Computed values

formula; symmetry; system; functional; remark; result; measured
wurtzite AlSb(101̄0); -; 11.3 Å film; AM05; -; EA 3.60 eV; AlSb (zincblende, F-43m): electron affinity 3.65 eV
Ni₂GeSi; -; thin film exposing the (100) face, about 9 Å thick, with Sn for the outermost Ge; DFT-PBE; -; work function Φ 4.27 eV; -
Hf₃ZrSe₄Te₄; Cm, No. 8; -; MACE-MPA-0 (machine-learned potential); doubtful: it includes the strain energy of another functional's geometry; formation energy per atom -1.08 eV atom⁻¹; -
MnP-type NiGe; -; -; r²SCAN+rVV10; -; mean atomic volume 13.1 Å^3/atom; volume 13.40 Å³/atom (diffraction)
2H-AlN(112̄0); -; 9.4 Å film; HSE06@PBE; -; calculated lowest direct band-gap energy E_dir 4.225 eV; bulk AlN (2H, P63mc): band gap 6.2 eV (direct)
MgZrN₂(112̄0); R3̄m, No. 166; 6.4 Å film; r²SCAN+rVV10; -; IP 4.17 eV; -
B2 CoAl; Pm-3m; (110) surface, 10.0 Å film; DFT-PBEsol; -; "mean NN distance 2.422 Å; extent of the slab's atomic coordinates along the surface normal 8.232 Å; shortest interatomic contact 2.380 Å"; -
Zr2Nb3C2N3; Cm; -; DFT (r2SCAN); doubtful: it includes the strain energy of another functional's geometry; formation energy per atom -1.20 eV atom⁻¹; -
TiPdSi₂(010); Pmc2₁, No. 26; 4.8 Å film; DFT-PBEsol; -; "mean NN distance 2.412 Å; extent of the slab's atomic coordinates along the surface normal 3.968 Å; shortest interatomic contact 2.351 Å"; -
Hf₂Se₃S; Cm, No. 8; -; PBE+D3(BJ); doubtful; m_e* 0.43 m0; -
rutile TiO2; P42/mnm; (100) surface, 4.6 Å film; DFT (r2SCAN); doubtful: it includes the strain energy of another functional's geometry; surface energy 0.91 J/m2; TiO2 (rutile, P42/mnm): mean surface energy 2.2 J/m² (surface enthalpy)
Mg4Ni3; C2/m; -; MACE-MPA-0 (machine-learned potential); -; mean atomic volume 16.3 Å^3/atom; -
6H-CdI₂; P3̄m1, No. 164; nanosheet, 2 layers; PBE+D3(BJ); -; EA 3.94 eV; -
NiSi; -; thin film exposing the (100) face, about 8 Å thick, with Ge for the outermost Si; DFT-PBE; -; DOS within ~0.2 eV of E_F 0.553 states/eV per atom; -
Na₅Cl₄Br; R3̄m, No. 166; neutral H interstitial defect, 30-atom cell; DFT (r2SCAN); -; "net spin magnetic moment per cell 1 μ_B; largest on-site spin moment 0.337 μ_B"; -
Sb₂Se₂Te; R3m, No. 160; -; DFT (LDA); doubtful: it includes the strain energy of another functional's geometry; formation energy per atom -0.21 eV atom⁻¹; -